SCAN gives SnOs4Sc3 (No. 229) a volume per atom of 16.2 Å^3/atom.

r2SCAN gives A15 PtMo3 a volume per atom of 15.5 Å^3/atom. In experiments on it, the volume is 15.50 Å³/atom (diffraction).

r2SCAN+rVV10 predicts that Cs2AgSbSe4 (P-1) has a volume per atom of 34.2 Å^3/atom.

r2SCAN+D4 gives Bi2Ge3Se6 (No. 8) a volume per atom of 25.9 Å^3/atom.

r2SCAN gives CdAg2GeTe4 (No. 121) a volume per atom of 32.3 Å^3/atom.

r2SCAN+rVV10 predicts that W2Cd2K2Te4Br3Cl3 (No. 146) has a volume per atom of 28.5 Å^3/atom.

r2SCAN+rVV10 predicts that Al2ZnB6 (No. 166) (spin polarisation off) has a volume per atom of 8.9 Å^3/atom.

r2SCAN gives AgZn2AlSe4 (I-42m) a volume per atom of 23.6 Å^3/atom.

r2SCAN predicts that Ni3CoH8 (No. 221) has a volume per atom of 5.4 Å^3/atom.

PBEsol predicts that ScBiTeO6 (No. 19) has a volume per atom of 13.3 Å^3/atom.

MS2 predicts that Sn4CrZn7N12 (No. 31) has a volume per atom of 12.7 Å^3/atom.

r2SCAN predicts that HfP2O6 (No. 4) has a volume per atom of 14.2 Å^3/atom.

r2SCAN gives Cu3TaTe4 (Fmm2) a volume per atom of 26.6 Å^3/atom.

r2SCAN gives LaCaAs2 (No. 194) a volume per atom of 28.3 Å^3/atom.

r2SCAN gives chalcopyrite-type zinc silicon diphosphide a volume per atom of 18.9 Å^3/atom.

r2SCAN+rVV10 predicts that Cd4TeSe3 (Pmm2) has a volume per atom of 29.8 Å^3/atom.

r2SCAN predicts that ordered Ba0.5Ca0.5Si2 (No. 119) has a volume per atom of 23.1 Å^3/atom.

r2SCAN predicts that Ir2MgSc2Sb2 (No. 115) has a volume per atom of 19.0 Å^3/atom.

r2SCAN predicts that GaScBa2O5 (No. 74) has a volume per atom of 15.3 Å^3/atom.

r2SCANh gives Zn3ZrTi2N6 (Pna21) a volume per atom of 12.4 Å^3/atom.

r2SCAN+U predicts that Ni5O8 (No. 12) has a volume per atom of 9.5 Å^3/atom.

r2SCAN gives CaMg5Ta2O2N6 (Imm2) a volume per atom of 10.6 Å^3/atom.

r2SCAN+rVV10 gives CsSi3As3 (No. 31) a volume per atom of 27.1 Å^3/atom.

rev-vdW-DF2 gives Ge2Si2IBr (No. 10) a volume per atom of 27.3 Å^3/atom.